Calculated properties

## gallium (Cmce)
DFT (LDA) results
cell volume per atom: 19 A^3/atom
experiment: volume = 19.59 Å³/atom (diffraction)

## Sr2Hf2SiCl5 (Immm), +1% biaxial strain in the (010) plane
DFT-PBEsol results
cell volume per atom: 24 A^3/atom

## Na3Ag3O2I2 (P-4m2), +2% biaxial strain in the (001) plane
DFT-PBEsol results
cell volume per atom: 20 A^3/atom

## MgSnS2 (magnesium tin sulfide) (P-6m2)
rev-vdW-DF2 results
cell volume per atom: 29 A^3/atom

## ordered Hf0.5Zr0.5C (P4/mmm)
MACE-MPA-0 (machine-learned potential) results
cell volume per atom: 13 A^3/atom

## W4BS (I-4m2)
AM05 results
cell volume per atom: 14 A^3/atom

## InAl3SbAs3 (Cm)
DFT-PBEsol results
cell volume per atom: 26 A^3/atom

## W3TaS4Se4 (P3m1), +0.8% biaxial strain in the (0001) plane
PBE+D3(BJ) results
cell volume per atom: 19 A^3/atom

## Ni2Pt2GeSi3 (Pm), -0.8% uniaxial strain along [010]
RPBE results
cell volume per atom: 15 A^3/atom

## Ba2TiSnO6 (barium titanium tin oxide) (P4/mmm), +1.2% uniaxial strain along [001]
SevenNet-0 (machine-learned potential) results
cell volume per atom: 14 A^3/atom

## TaNbN2 (Imm2), +1.5% biaxial strain in the (001) plane
PET-MAD-S 1.6 (machine-learned potential) results
cell volume per atom: 11 A^3/atom

## ordered Ga1.5Al0.5O3 (Cm), -1% uniaxial strain along [010]
GFN1-xTB (tight binding) results
cell volume per atom: 11 A^3/atom

## Ti4CN3 (Cmmm)
AM05 results
cell volume per atom: 9 A^3/atom

## Pb3SnF10 (lead tin fluoride) (Pmmm)
DFT-PBE results
cell volume per atom: 15 A^3/atom

## PbLaAlO4 (lead lanthanum aluminum oxide) (I4mm)
DFT (LDA) results
cell volume per atom: 12 A^3/atom

## hexagonal potassium antimonide
DFT (LDA) results
cell volume per atom: 39 A^3/atom
experiment: volume = 42.02 Å³/atom (diffraction)

## Ir2AlSi2 (P-3m1)
DFT-PBEsol results
cell volume per atom: 15 A^3/atom

## Y2TaSbO8 (Cm)
DFT-PBE results
cell volume per atom: 13 A^3/atom

## diamond (carbon), at 6 GPa
PET-OMAD-S (machine-learned potential) results
cell volume per atom: 6 A^3/atom
experiment: C (Fd-3m) at ambient pressure: volume = 5.67 Å³/atom (323 K, diffraction)

## ordered PdGe0.5Si0.5 (Pmn21)
DFT-PBEsol results
cell volume per atom: 15 A^3/atom

## Cd2BiAsTe6 (P31m)
DFT-PBE results
cell volume per atom: 33 A^3/atom

## Hf2Ni3Si4 (hafnium nickel silicide) (Cmce)
DFT-PBE results
cell volume per atom: 14 A^3/atom

## Pd3Ga2Sb2 (palladium gallium antimonide) (C2/m)
DFT-PBE results
cell volume per atom: 20 A^3/atom

## Pb2CGe (R3m)
DFT-r2SCAN results
cell volume per atom: 25 A^3/atom

## CoNi2Cu3Sn2 (Pm), -3% uniaxial strain along [100]
DFT-PBEsol results
cell volume per atom: 13 A^3/atom

## ordered InAs0.75Sb0.25 (Cm), +2% biaxial strain in the (001) plane
DFT-PBEsol results
cell volume per atom: 30 A^3/atom

## WGeSi2O8 (C2/m)
PET-MAD-S 1.6 (machine-learned potential) results
cell volume per atom: 9 A^3/atom

## PbGe (lead germanide) (P63/mmc), at 4.5 GPa
DFT-PBEsol results
cell volume per atom: 25 A^3/atom

## Hg2ZnTe3 (I-4m2)
DFT-PBEsol results
cell volume per atom: 32 A^3/atom

## Sr2HfNbO6 (strontium hafnium niobium oxide) (P4/mmm), +2.25% uniaxial strain along [001]
DFT-PBE results
cell volume per atom: 14 A^3/atom

## Al3B5N8 (Imm2), at 3 GPa
MACE-MPA-0+D3(BJ) (machine-learned potential) results
cell volume per atom: 9 A^3/atom

## CdV2F12 (I-42d)
PBE+U results
cell volume per atom: 17 A^3/atom